DFT results

| compound | space group | system | functional | remark | result | observed |
|---|---|---|---|---|---|---|
| TiNbAl | P63/mmc | +3.6% shear strain between [11-20] and [1-100] | DFT-LDA | - | DOS within ~0.2 eV of EF 0.470 states/eV per atom; strain energy per atom 5.184 meV atom⁻¹; shear component of the stress tensor 2.825 GPa | - |
| V2Te | P4/nmm | - | HSE03+SOC | - | DOS within ~0.2 eV of EF 0.689 states/eV per atom | - |
| Sc4TiN4 | I4/m | - | DFT-LDA | - | DOS within ~0.2 eV of EF 0.385 states/eV per atom | - |
| Nb2Pd3 | Immm | - | DFT-LDA | - | DOS within ~0.2 eV of EF 0.726 states/eV per atom | - |
| tetracobalt nitride (Co4N) | Pm-3m | - | optB86b-vdW | - | DOS within ~0.2 eV of EF 1.382 states/eV per atom; near-EF spin polarization -79.20 %; largest atomic spin magnetic moment 1.893 Bohr magnetons | Co4N (Pm-3m): ordered moment 1.48 μB (film, for Co, 300 K, XMCD) |
| HfZr2NbN4 | Pmmm | - | GGA-PBEsol | - | DOS within ~0.2 eV of EF 0.324 states/eV per atom; Hill-averaged shear modulus GH 166.3 GPa; Hill-averaged Young's modulus 417.6 GPa; Poisson's ratio (Voigt–Reuss–Hill average) 0.256; polycrystalline longitudinal elastic wave velocity vl 7.378 km s⁻¹; speed of sound (shear waves, polycrystal) 4.227 km s⁻¹ | - |
| NiAs-type scandium monotelluride | P63/mmc | +2% uniaxial strain along [1-100] | r2SCAN meta-GGA | - | DOS within ~0.2 eV of EF 0.789 states/eV per atom; strain energy per atom 2.236 meV atom⁻¹; uniaxial stress (tension positive) 1.134 GPa | - |
| Ir2Al3 | I4/mmm | - | HSEsol | - | DOS within ~0.2 eV of EF 0.443 states/eV per atom | - |
| Nb3Se2Te4 | P3m1 | at 2 GPa | r2SCAN+rVV10 | - | DOS within ~0.2 eV of EF 0.965 states/eV per atom | - |
| LaFeCo2 | R-3m | - | optPBE-vdW | - | DOS within ~0.2 eV of EF 1.194 states/eV per atom; Fermi velocity averaged over the Fermi surface 2.220 10⁵ m/s; near-EF spin polarization -26.41 %; largest atomic spin magnetic moment 1.991 Bohr magnetons | - |
| Au3Si | P63/mmc | - | HSE06 hybrid DFT | - | DOS within ~0.2 eV of EF 0.286 states/eV per atom | - |
| Ta2W4Mo | R-3m | - | r2SCAN+SOC | - | DOS within ~0.2 eV of EF 0.358 states/eV per atom | - |
| Ti5Pd | P4/mmm | - | GGA-PBEsol | - | DOS within ~0.2 eV of EF 1.264 states/eV per atom; Hill-averaged shear modulus GH 45.18 GPa; Hill-averaged Young's modulus 121.5 GPa; stiffness matrix element C11 209.7 GPa; stiffness matrix element C12 62.18 GPa; stiffness matrix element C13 119.3 GPa | - |
| Zr2NbMo3 | R-3m | - | HSEsol+SOC | - | DOS within ~0.2 eV of EF 0.495 states/eV per atom | - |
| B19 VPt | Pmma | +1.6% uniaxial strain along [010], other dimensions held | DFT-LDA | - | DOS within ~0.2 eV of EF 1.016 states/eV per atom; Fermi velocity averaged over the Fermi surface 3.035 10⁵ m/s | - |
| BaRu2SiP | I4mm | - | mBEEF | - | DOS within ~0.2 eV of EF 0.429 states/eV per atom | - |
| ditungsten nitride (W2N) | P63/mmc | +1.6% biaxial strain in the (0001) plane | MS2 | - | DOS within ~0.2 eV of EF 0.672 states/eV per atom | - |
| ordered W0.5Mo0.5SiC2 | P3m1 | - | vdW-DF-cx | - | DOS within ~0.2 eV of EF 0.391 states/eV per atom | - |
| Sr2LiSi | Amm2 | on the lattice of Sr2CuSi | GGA-PBEsol | - | DOS within ~0.2 eV of EF 0.716 states/eV per atom; Fermi velocity averaged over the Fermi surface 2.493 10⁵ m/s; direction-averaged Drude plasma frequency 2.397 eV; directionally averaged resistivity–mean free path product 24.74 10⁻¹⁶ Ω m² | - |
| L12 TaRh3 | - | +2.25% shear strain between [110] and [001] | rSCAN | - | DOS within ~0.2 eV of EF 0.511 states/eV per atom; Fermi velocity averaged over the Fermi surface 5.464 10⁵ m/s; strain energy per atom 4.666 meV atom⁻¹; shear component of the stress tensor 4.473 GPa | - |
| Sc2N | I41/amd | - | WC | - | DOS within ~0.2 eV of EF 1.026 states/eV per atom | - |
| In3N2As | I-4m2 | - | SG4 | - | DOS within ~0.2 eV of EF 0.182 states/eV per atom | - |
| BaMg2Cu2 | I4/mmm | - | GGA-PBEsol | - | DOS within ~0.2 eV of EF 0.555 states/eV per atom; Hill-averaged shear modulus GH 17.72 GPa; Hill-averaged Young's modulus 46.60 GPa; stiffness matrix element C11 58.82 GPa; stiffness matrix element C12 32.19 GPa; stiffness matrix element C13 32.97 GPa | - |
| ordered HgS0.25Se0.75 | Pmmm | - | r2SCAN meta-GGA | doubtful | DOS within ~0.2 eV of EF 0.432 states/eV per atom | - |
| NbMoCu6 | P4/mmm | on the lattice of NbMoAl6 | SOGGA | - | DOS within ~0.2 eV of EF 1.126 states/eV per atom; near-EF spin polarization 13.55 %; largest atomic spin magnetic moment 1.165 Bohr magnetons | - |
| Y2O | P63mc | - | MS-PBEl | - | DOS within ~0.2 eV of EF 0.852 states/eV per atom | - |
| ordered Ta0.5Nb0.5SiC2 | P3m1 | -1.5% biaxial strain in the (10-10) plane | r2SCAN+rVV10 | - | DOS within ~0.2 eV of EF 0.330 states/eV per atom | - |
| HfPtNiZn | F-43m | +2% biaxial strain in the (111) plane, other dimensions held | WC | - | DOS within ~0.2 eV of EF 0.581 states/eV per atom; Fermi velocity averaged over the Fermi surface 5.138 10⁵ m/s | - |
| BaSrCaFeO6 | F-43m | - | HSE06 hybrid DFT | - | DOS within ~0.2 eV of EF 0.279 states/eV per atom; near-EF spin polarization -100 %; largest atomic spin magnetic moment 2.605 Bohr magnetons | - |
| NbWSiC3 | P3m1 | +1.6% biaxial strain in the (10-10) plane | r2SCAN meta-GGA | - | DOS within ~0.2 eV of EF 0.414 states/eV per atom; strain energy per atom 8.819 meV atom⁻¹; average in-plane stress (σxx + σyy)/2 (tensile > 0) 7.033 GPa | - |
| CdSnZn2Te4 | C2/m | - | GGA-PBEsol | - | DOS within ~0.2 eV of EF 0.169 states/eV per atom | - |
| Mg3Sc3Au2 | P-62m | on the lattice of Mg3Sc3Rh2 | GGA-PBEsol | - | DOS within ~0.2 eV of EF 0.780 states/eV per atom | - |